Computed values

formula & space group & case & method & remark & result & experiment \\
\hline
Fe2AlB2 & Cmmm & - & DFT (r2SCAN) & - & unit-cell edge length a 2.891 angstrom; c-axis lattice parameter 2.863 angstrom; calculated density 5.878 g/cm^3; average nearest-neighbor distance ⟨d$_{NN}$⟩ 1.999 angstrom; mean nearest-neighbour (NN) distance of aluminum for a coordination number of 2 2.252 angstrom & a = 2.924, b = 11.033, c = 2.87 Å (polycrystal, on the paper's own axes) \\
TiSiC2 & P-4m2 & +2.4% uniaxial strain along [100] & DFT (PBEsol) & - & lowest zone-center optical phonon frequency (negative if imaginary) 256.3 cm-1; mean phonon thermal conductivity κ$_{ph}$ at a temperature of 300 K 81.90 W m-1 K-1; lattice thermal conductivity perpendicular to the c axis at 300 K 97.38 W m-1 K-1; κ$_{L}$ along the c axis at 300 K 50.93 W m-1 K-1; average κ$_{L}$ at 300 K (isotopically pure) 89.15 W m-1 K-1 & - \\
GaAlB$_{2}$Sb$_{4}$ & Pmm2, no. 25 & - & DFT (r2SCAN) & doubtful: the gap is so narrow that the bands may be crossed or inverted & computed band-gap energy 0.11 eV & - \\
distrontium cuprate & Immm, no. 71 & +1.2% (001) biaxial strain & hybrid DFT (HSE06) & - & lowest zone-center optical phonon frequency (negative if imaginary) 115.7 cm-1 & - \\
In3Al2N2P3 & R3m & - & r2SCAN+D4 & - & average volume per atom 19.1 Å³ per atom & - \\
InAsS & P2$_{1}$/m, no. 11 & +0.8% [100] uniaxial strain & r2SCAN+SOC & - & average volume per atom 22.3 Å³ per atom & - \\
Ba$_{2}$InBiO$_{6}$ & Fm$\bar{3}$m, no. 225 & - & DFT (r2SCAN) & - & lowest zone-center optical phonon frequency (negative if imaginary) -108.0 cm-1 & - \\
TiV2Sb & P42/mmc & - & SevenNet-0 (machine-learned potential) & - & incompressibility 153 GPa & - \\
Sn$_{3}$P$_{4}$ & P$\bar{4}$3m, no. 215 & - & PET-OMat-S (machine-learned potential) & - & lowest zone-center optical phonon frequency (negative if imaginary) 79.44 cm-1; mean phonon thermal conductivity κ$_{ph}$ at a temperature of 300 K 15.51 W m-1 K-1; average κ$_{L}$ at 300 K (isotopically pure) 17.30 W m-1 K-1 & - \\
TaFePtPd & I$\bar{4}$m2, no. 119 & - & DFT (PBEsol) & without LO-TO splitting & highest optical phonon frequency at Γ 184 cm-1 & - \\
Cu$_{2}$SnSiAs$_{4}$ & I$\bar{4}$2m, no. 121 & - & hybrid DFT (HSE06) & - & D(E) averaged from about 0.4 eV below to about 0.4 eV above E$_{F}$ 0.275 states/eV per atom & - \\
La$_{2}$Ge$_{2}$Se & R$\bar{3}$m, no. 166 & P = 4 GPa & DFT (r2SCAN) & - & D(E) averaged from about 0.2 eV below to about 0.2 eV above E$_{F}$ 0.331 states/eV per atom & - \\
MgZr$_{3}$ & Pm$\bar{3}$m, no. 221 & - & HISS+SOC & - & D(E) averaged from about 0.2 eV below to about 0.2 eV above E$_{F}$ 0.758 states/eV per atom & - \\
Sr$_{2}$CaGaN$_{3}$ & P4/mmm, no. 123 & - & rev-vdW-DF2 & - & lowest zone-center optical phonon frequency (negative if imaginary) 87.04 cm-1 & - \\
yttrium oxytelluride & I4/mmm, no. 139 & -1.6% (110) biaxial strain & hybrid DFT (HSE06) & - & computed minimum direct band gap 3.066 eV & - \\
Y$_{3}$SbTe$_{2}$ & Immm, no. 71 & - & DFT (r2SCAN) & - & ΔE$_{f}$ -1.54 eV atom⁻¹ & - \\